Within r²SCAN+U, PbMg<sub>24</sub>Zn<sub>4</sub>Ni<sub>3</sub>O<sub>32</sub> in I4/mmm, tetragonal is found to have a calculated density of 4.67 g cm⁻³ and a formation energy with respect to competing phases of 70 meV per atom.
The (101) surface of Ti4NbSiSb2 in I4/mcm was studied in DFT (r2SCAN), where its surface energy σ equals 1.62 J m-2.
The (110) surface of Mg2RhIn5 in P4/mmm was studied in DFT (r2SCAN), where its r2SCAN molecular adsorption energy of H<sub>2</sub>O equals -1.16 eV.
Experiment gives K2MnS2 (Ibam) a volume of 27.06 Å³/atom (diffraction). K<sub>2</sub>MnS<sub>2</sub> in Ibam, orthorhombic was studied in r²SCAN+rVV10, where its volume equals 26.1 A^3/atom.